- Ba4BiO6 (R-3c), -2.4% biaxial strain in the (10-10) plane: DFT-r2SCAN cell volume per atom 18.6 Å3/atom
- CaCu3Si2 (P6/mmm): DFT-r2SCAN cell volume per atom 15.0 Å3/atom
- VGe2 (I4/mmm): DFT-r2SCAN cell volume per atom 14.5 Å3/atom
- CuInS2 (P1): MACE-MPA-0 (machine-learned potential) cell volume per atom 21.9 Å3/atom [measured: CuInS2 (I-42d): volume = 21.22 Å³/atom (diffraction)]
- Ga5N2P2As (C2), Imm2 order: DFT-PBEsol (remark: doubtful: it relaxed to a cell whose proportions differ from the given one's by over 8%) cell volume per atom 16.6 Å3/atom
- beta-CuGaO2, -2.4% biaxial strain in the (010) plane: DFT-HSE06 cell volume per atom 11.7 Å3/atom [measured: unstrained CuGaO2 (Pna21): volume = 11.90 Å³/atom (293 K, diffraction)]
- montroydite (HgO) (Pnma): rev-vdW-DF2 cell volume per atom 16.7 Å3/atom [measured: volume = 16.07 Å³/atom (diffraction)]
- LaCdPO (R-3m): SevenNet-0 (machine-learned potential) cell volume per atom 20.6 Å3/atom